Calculated properties

GGA-PBEsol run on MnP-type FeAs (space group Pnma), -0.75% biaxial strain parallel to (100) finished: lattice parameter a = 5.416 Å, b-axis length = 3.195 Å, c = 5.916 Å, crystallographic density Dx = 8.486 g/cc, average nearest-neighbor distance ⟨dNN⟩ = 2.301 Å, smallest first-neighbour distance of arsenic = 2.301 Å; vs observed: FeAs (MnP-type (B31) orthorhombic, Pnma): a = 5.456, c = 6.031 Å (4 K, Pnma setting, neutron powder diffraction, on the paper's own axes); unstrained FeAs (orthorhombic, Pnma): density 7.85 g/cm³
GGA-PBEsol run on Cu2ZnO4 (space group I4_1/amd) finished: lattice parameter a = 5.418 Å, c = 10.39 Å, crystallographic density Dx = 5.586 g/cc, average nearest-neighbor distance ⟨dNN⟩ = 1.855 Å, smallest first-neighbour distance of copper = 1.836 Å, distance from Cu to its farthest first-shell neighbor = 1.836 Å
GGA-PBE run on LuFeGe (space group Pnma) finished: lattice parameter a = 6.837 Å, b-axis length = 4.142 Å, c = 7.269 Å
DFT-LDA run on CaAg3 (space group I4/mmm) finished: lattice parameter a = 4.234 Å, c = 8.292 Å, crystallographic density Dx = 8.124 g/cc, average nearest-neighbor distance ⟨dNN⟩ = 2.963 Å
GGA-PBE run on Nd2Fe4Cu2P5 (space group I4/mmm) finished: lattice parameter a = 3.820 Å, c = 26.39 Å
GGA-PBE run on WMoN2 (space group Pmm2) finished: lattice parameter a = 2.872 Å, b-axis length = 2.881 Å, c = 4.980 Å, crystallographic density Dx = 12.41 g/cc, average nearest-neighbor distance ⟨dNN⟩ = 2.179 Å, smallest first-neighbour distance of molybdenum = 2.193 Å
r²SCAN run on Pd7Ga3 (space group C2/m), -3% biaxial strain in the (001) plane finished: lattice parameter a = 13.21 Å, b-axis length = 3.946 Å, c = 5.677 Å, crystallographic density Dx = 11.02 g/cc, average nearest-neighbor distance ⟨dNN⟩ = 2.492 Å, smallest first-neighbour distance of gallium = 2.468 Å; vs observed: Pd7Ga3 (C2/m): a = 13.595, b = 4.055, c = 5.443 Å (powder XRD, on the paper's own axes)
rev-vdW-DF2 run on CrPC (space group R-3m), at 2 GPa finished: lattice parameter a = 2.625 Å, c = 32.08 Å, crystallographic density Dx = 4.944 g/cc, average nearest-neighbor distance ⟨dNN⟩ = 2.057 Å, smallest first-neighbour distance of carbon = 1.577 Å, distance from C to its farthest first-shell neighbor = 1.577 Å
rVV10 run on SnGe3Se3Te (space group Pm) finished: lattice parameter a = 4.557 Å, b-axis length = 4.109 Å, c = 11.65 Å, crystallographic density Dx = 5.337 g/cc, average nearest-neighbor distance ⟨dNN⟩ = 2.661 Å, cell angle beta (conventional cell) = 91.08 deg
r²SCAN run on LuInTa2O8 (space group P2), +3% biaxial strain in the (001) plane finished: lattice parameter a = 5.078 Å, b-axis length = 5.938 Å, c = 5.053 Å, crystallographic density Dx = 8.499 g/cc, average nearest-neighbor distance ⟨dNN⟩ = 1.972 Å, smallest first-neighbour distance of oxygen = 1.895 Å
GGA-PBEsol run on Hf5C2N3 (space group I4/mmm) finished: lattice parameter a = 3.208 Å, c = 22.72 Å, crystallographic density Dx = 13.62 g/cc, average nearest-neighbor distance ⟨dNN⟩ = 2.241 Å
PBE+D3(BJ) run on WSSe (space group P3m1) finished: lattice parameter a = 3.215 Å, c = 24.92 Å, crystallographic density Dx = 8.780 g/cc, average nearest-neighbor distance ⟨dNN⟩ = 2.462 Å
GGA-PBE run on MnFeNi2P2 (space group Pmn2_1), under uniaxial strain of -1% in the [100] direction finished: lattice parameter a = 3.459 Å, b-axis length = 5.694 Å, c = 6.760 Å, crystallographic density Dx = 7.237 g/cc, average nearest-neighbor distance ⟨dNN⟩ = 2.221 Å, smallest first-neighbour distance of manganese = 2.296 Å
GGA-PBEsol run on Co2Ni3Cu3 (space group P4mm), +2% biaxial strain parallel to (110) finished: lattice parameter a = 2.463 Å, c = 14.32 Å, crystallographic density Dx = 9.271 g/cc, average nearest-neighbor distance ⟨dNN⟩ = 2.432 Å, smallest first-neighbour distance of nickel = 2.419 Å, distance from Ni to its farthest first-shell neighbor = 2.544 Å
rev-vdW-DF2 run on Ge2Sb4Se3Te5 (space group R3m) finished: lattice parameter a = 4.188 Å, c = 80.49 Å, crystallographic density Dx = 6.142 g/cc, average nearest-neighbor distance ⟨dNN⟩ = 2.919 Å, smallest first-neighbour distance of germanium = 2.710 Å, distance from Ge to its farthest first-shell neighbor = 2.829 Å
GGA-PBE run on CoNiSb6 (space group C2/m) finished: lattice parameter a = 12.95 Å, b-axis length = 9.172 Å, c = 9.173 Å, cell angle beta (conventional cell) = 134.8 deg
DFT-LDA run on Cd4MnS5 (space group R3m), -1% biaxial strain parallel to (0001) finished: lattice parameter a = 3.997 Å, c = 49.72 Å, crystallographic density Dx = 4.814 g/cc, average nearest-neighbor distance ⟨dNN⟩ = 2.442 Å, smallest first-neighbour distance of sulfur = 2.326 Å, distance from S to its farthest first-shell neighbor = 2.494 Å
r²SCAN run on TaSi5C6 (space group P3m1), -2.4% biaxial strain parallel to (11-20) finished: lattice parameter a = 3.072 Å, c = 15.26 Å, crystallographic density Dx = 5.148 g/cc, average nearest-neighbor distance ⟨dNN⟩ = 1.875 Å, smallest first-neighbour distance of silicon = 1.848 Å, distance from Si to its farthest first-shell neighbor = 1.892 Å
GGA-PBEsol run on Si6Ge5Sn (space group P3m1), under uniaxial strain of +1% in the [0001] direction finished: lattice parameter a = 3.963 Å, c = 19.75 Å, crystallographic density Dx = 4.020 g/cc, average nearest-neighbor distance ⟨dNN⟩ = 2.422 Å, smallest first-neighbour distance of germanium = 2.417 Å, distance from Ge to its farthest first-shell neighbor = 2.546 Å
GGA-PBE run on L21 Ni2CuSn, under uniaxial strain of -1.2% in the [111] direction finished: lattice parameter a = 5.981 Å, crystallographic density Dx = 9.302 g/cc, average nearest-neighbor distance ⟨dNN⟩ = 2.560 Å, smallest first-neighbour distance of copper = 2.556 Å, distance from Cu to its farthest first-shell neighbor = 2.601 Å, mean transverse normal strain = 0.304 %; vs observed: unstrained Ni2CuSn (Fm-3m): a = 5.932 Å (diffraction)
PBE+U run on Ni6CuO8 (space group Fm-3m) finished: lattice parameter a = 8.379 Å
GGA-PBEsol run on InAlS3 (space group R3c), +2% biaxial strain in the (0001) plane finished: lattice parameter a = 6.428 Å, c = 16.55 Å, crystallographic density Dx = 4.003 g/cc, average nearest-neighbor distance ⟨dNN⟩ = 2.449 Å, smallest first-neighbour distance of sulfur = 2.423 Å, distance from S to its farthest first-shell neighbor = 2.698 Å
GGA-PBE run on Ag5CuSn2 (space group Immm), +0.8% biaxial strain parallel to (010) finished: lattice parameter a = 3.642 Å, b-axis length = 4.290 Å, c = 20.70 Å, crystallographic density Dx = 8.629 g/cc, average nearest-neighbor distance ⟨dNN⟩ = 2.827 Å, smallest first-neighbour distance of tin = 3.020 Å
GGA-PBE run on ScCu2InO4 (space group P2/m), +0.5% biaxial strain parallel to (001) finished: lattice parameter a = 5.775 Å, b-axis length = 3.319 Å, c = 6.072 Å, crystallographic density Dx = 5.266 g/cc, average nearest-neighbor distance ⟨dNN⟩ = 1.929 Å, smallest first-neighbour distance of indium = 2.202 Å
GGA-PBEsol run on AuAlTi2O6 (space group Pmm2), at 5 GPa finished: lattice parameter a = 3.331 Å, b-axis length = 8.698 Å, c = 3.844 Å, crystallographic density Dx = 6.199 g/cc, average nearest-neighbor distance ⟨dNN⟩ = 1.858 Å
GGA-PBEsol run on MnVC2 (space group P-6m2), under uniaxial strain of -2% in the [0001] direction finished: lattice parameter a = 2.700 Å, c = 5.178 Å, crystallographic density Dx = 6.599 g/cc, average nearest-neighbor distance ⟨dNN⟩ = 2.000 Å, smallest first-neighbour distance of manganese = 1.974 Å, distance from Mn to its farthest first-shell neighbor = 1.974 Å
GGA-PBEsol run on ScAlN2 (space group R-3m) finished: lattice parameter a = 3.033 Å, c = 14.70 Å, crystallographic density Dx = 4.253 g/cc, average nearest-neighbor distance ⟨dNN⟩ = 2.111 Å
r²SCAN run on TiTaCoAl3 (space group Amm2), +1.5% biaxial strain parallel to (010) finished: lattice parameter a = 4.006 Å, b-axis length = 3.629 Å, c = 12.32 Å, crystallographic density Dx = 6.835 g/cc, average nearest-neighbor distance ⟨dNN⟩ = 2.634 Å, smallest first-neighbour distance of tantalum = 2.727 Å
GGA-PBE run on La4BiSb (space group Fmm2) finished: lattice parameter a = 6.626 Å, b-axis length = 6.627 Å, c = 18.41 Å, crystallographic density Dx = 7.281 g/cc, average nearest-neighbor distance ⟨dNN⟩ = 3.347 Å
GGA-PBE run on In3Ga5Sb8 (space group Pm) finished: lattice parameter a = 7.819 Å, b-axis length = 4.509 Å, c = 14.95 Å, crystallographic density Dx = 5.334 g/cc, average nearest-neighbor distance ⟨dNN⟩ = 2.723 Å, cell angle beta (conventional cell) = 100.1 deg
GGA-PBEsol run on Au2In3Sb (space group R3m), -1.5% biaxial strain parallel to (0001) finished: lattice parameter a = 4.579 Å, c = 23.53 Å, crystallographic density Dx = 10.03 g/cc, average nearest-neighbor distance ⟨dNN⟩ = 2.831 Å, smallest first-neighbour distance of antimony = 2.858 Å, distance from Sb to its farthest first-shell neighbor = 2.893 Å
GGA-PBE run on Co2CuAl3 (space group C2/m), -2.4% biaxial strain parallel to (001) finished: lattice parameter a = 10.85 Å, b-axis length = 2.673 Å, c = 5.159 Å, crystallographic density Dx = 5.871 g/cc, average nearest-neighbor distance ⟨dNN⟩ = 2.459 Å, smallest first-neighbour distance of aluminum = 2.432 Å